Calculated properties

With PBEsol, we obtain for ScInN2 (R-3m) a static dielectric constant of 42.7.

With PBEsol, we obtain for LuNiBC (P4/nmm) a density of states N(E) averaged over approximately E_F ± 0.2 eV of 0.196 states/eV per atom.

Calculations on Ag with rev-vdW-DF2 yield a mean atomic volume of 17.7 Å³ per atom. In experiments on Ag (Fm-3m), the volume is 16.87 Å³/atom (diffraction).

With r²SCAN+D3(BJ)-ATM+SOC, we obtain for zeta′-Au5Sn a density of states N(E) averaged over approximately E_F ± 0.2 eV of 0.261 states/eV per atom.